InAlPAs (Pm, monoclinic)
functional: PET-OMAD-S+D3(BJ) (machine-learned potential)
cell volume per atom: 23.4 Å³/atom

ordered Cd0.5Zn0.5O (P3m1, trigonal)
functional: PET-OMat-S+D3(BJ) (machine-learned potential)
cell volume per atom: 14.3 Å³/atom

Fe (Im-3m), started as bcc
functional: MACE-MPA-0 (machine-learned potential)
cell volume per atom: 11.9 Å³/atom
experiment: volume 11.73 Å³/atom (diffraction)

cubic Rb2PtI6
functional: DFT-r2SCAN
cell volume per atom: 40.9 Å³/atom
experiment: volume 39.20 Å³/atom (diffraction)

GeGa2Te4 (R3m, rhombohedral)
functional: DFT (LDA)
cell volume per atom: 25.8 Å³/atom

ordered Mg0.6Zn0.4S (Immm, orthorhombic), -2% [010] uniaxial strain
functional: PET-OMat-S (machine-learned potential)
cell volume per atom: 17.3 Å³/atom

Pt2Pd2GeSi3 (Pm), +0.5% biaxial strain in the (001) plane
functional: DFT-PBE
cell volume per atom: 15.7 Å³/atom

ordered Ga0.5Al0.5As (P3m1, trigonal), biaxial ε_∥ = +1.2%, (0001) plane
functional: GFN1-xTB (tight binding)
cell volume per atom: 23.2 Å³/atom

AgAlSSe (R3m, rhombohedral)
functional: MACE-MPA-0 (machine-learned potential)
cell volume per atom: 24.2 Å³/atom

ZrGe2SiO8 (Cmmm, orthorhombic), biaxial ε_∥ = +1.6%, (001) plane
functional: rigid-ion Morse (force field)
cell volume per atom: 10.2 Å³/atom

Sn4S3Se (R-3m)
functional: DFT-PBEsol
cell volume per atom: 24.3 Å³/atom

VFeC (P3m1, trigonal), P = 2 GPa
functional: SevenNet-0 (machine-learned potential)
cell volume per atom: 10.2 Å³/atom